Compound; Space group; Case; Functional; Remark; Result; experiment
Cu2As2SeS; Pc; in the unit cell of Au2As2SeS; LDA; -; D(E) averaged from about 0.4 eV below to about 0.4 eV above EF 0.280 states/eV per atom; -
TaW2Ti4Mo2; C2/m; -; N12; -; calculated energy band gap 0.00 eV; -
Ag2FeSnS4; Fmm2; +2% biaxial strain in the (001) plane; r2SCAN; -; largest local magnetic moment (spin contribution) 3.311 μB; -
BiAgCs2Br6 double perovskite; -; pressure: 4.5 GPa; PBEsol; -; static k value 11.9; -
Ba2Bi2O7 (barium bismuth oxide); C2/m; -; PBEsol; -; average electron effective mass 0.55 m_e; -
Sc2AlGaN4 (scandium aluminum gallium nitride); Pm; -; B1WC; -; calculated minimum vertical band gap 3.758 eV; -
GeBr4; I-42m; pressure: 6 GPa; r2SCAN+D3(BJ)-ATM; -; average electron effective mass 0.63 m_e; -
Mg2LaAs2 (magnesium lanthanum arsenide); P-3m1; +1.5% (0001) biaxial strain; r2SCAN; -; "lattice constant a 4.436 angstrom; unit-cell parameter c 7.182 angstrom; theoretical density 4.577 g/cm^3; average nearest-neighbor distance ⟨dNN⟩ 2.769 angstrom; d_min(La–first shell) 3.170 angstrom; longest La bond length in the first coordination shell 3.170 angstrom"; -
RbLiPtF6 (rubidium lithium platinum fluoride); P-31c; -; HSEsol+SOC; doubtful: it includes the strain energy of another functional's geometry; configurational energy (P312 ordering taken as zero) 0.021 meV per atom; -
BaPt2Si (barium platinum silicide); Pmmn; -; PBEsol; -; D(E) averaged from about 0.2 eV below to about 0.2 eV above EF 0.365 states/eV per atom; -
CoNiGa2 intermetallic; P4/mmm; P4/mmm chemical order, 11% hetero-pairs; MACE-MPA-0 (machine-learned potential); -; volume per atom 12.2 A^3/atom; -
Mg4Nb2O9; P321; P321 order with 8% unlike pairs; r2SCAN; -; formation enthalpy -2.93 eV/atom; Mg4Nb2O9 (P-3c1): formation enthalpy -4424 kJ/mol (powder, DSC heat of reaction of MgO with Nb2O5)
Ba2BiTaO6 (barium bismuth tantalum oxide); R-3; +2.4% shear deformation between [1-100] and [0001]; mTASK; -; calculated energy band gap 3.50 eV; Ba2BiTaO6 (R-3): band gap 3.2 eV (film, 40 nm, optical absorption)
Mo2IrO6 (molybdenum iridium oxide); P-3m1; -; r2SCAN+rVV10; "not the ground state; doubtful: it includes the strain energy of another functional's geometry"; formation enthalpy -1.55 eV/atom; -
MnRu4CuGa2; P4/mmm; -; PET-OMat-S (machine-learned potential); -; "C44 140.3 GPa; Poisson's ratio (Voigt–Reuss–Hill average) 0.312; polycrystalline longitudinal elastic wave velocity vl 5.675 km s⁻¹; isotropic aggregate VS 2.969 km s⁻¹; elastic Debye temperature θD 415.8 K"; -
SnGe3S4; Pmmm; -; PBEsol; -; volume per atom 20.2 A^3/atom; -
Ir3Pd5; P4/mmm; -; PBEsol; -; volume per atom 14.3 A^3/atom; -
HgPb2O2Cl2; C2/m; +1.2% (010) biaxial strain; r2SCAN+rVV10; -; "E_onset (α = 10 μm⁻¹) 3.520 eV; 589 nm reflectivity 16.84 %; refractive index at 589 nm 2.392; imaginary refractive index (589 nm) 0.000; refractive index at 193 nm 2.189; imaginary refractive index (193 nm) 1.244"; -
NbPd2 intermetallic; Immm; -; HSE12s; -; volume per atom 15.4 A^3/atom; -
AlGa6N2As5; Cm; uniaxial strain ∥ [010]: -3.6%; PET-OMAD-S (machine-learned potential); -; volume per atom 18.5 A^3/atom; -
BaHgPb intermetallic; P6_3/mmc; -; HSE06; -; calculated energy band gap 0.00 eV; -
Pt4SnS3Se7; P3m1; -; r2SCAN+D3(BJ); -; calculated energy band gap 0.27 eV; -
YMn3Al9; C2/m; -; PBEsol; -; D(E) averaged from about 0.4 eV below to about 0.4 eV above EF 0.577 states/eV per atom; -
NiVO4 (nickel vanadium oxide); P2/c; -; HSE06; -; largest local magnetic moment (spin contribution) 0.957 μB; -
TaCo4Ga3 intermetallic; I4/mmm; -; PBEsol; -; volume per atom 12.1 A^3/atom; -
Cr4Mo2NbZrC4; I4mm; pressure: 2.5 GPa; r2SCAN; -; D(E) averaged from about 0.4 eV below to about 0.4 eV above EF 0.597 states/eV per atom; -
KH2PO3S; Cm; +3% (001) biaxial strain; GW (G0W0@PBE); -; calculated energy band gap 7.15 eV; -
InB3N3Sb; P3m1; -; HSE06; -; calculated energy band gap 0.00 eV; -
Mg6Si2NF; Fm-3m; -1.6% biaxial strain in the (111) plane; HSE06; -; calculated energy band gap 0.00 eV; -
ZrCo5Al2; R-3m; -; HISS; doubtful: the run may have ended in a false, metastable or unconverged electronic or spin state; net spin moment 0.59 μB/atom; -
Ga3In3AsN5; Pm; -; GFN1-xTB (tight binding); without LO-TO splitting; highest-frequency Γ mode without LO–TO splitting 499 cm⁻¹; -
BaHfP2 (barium hafnium phosphide); R-3m; -; rev-vdW-DF2; -; "D(E) averaged from about 0.2 eV below to about 0.2 eV above EF 0.163 states/eV per atom; ⟨vF⟩ 5.450 10⁵ m/s"; -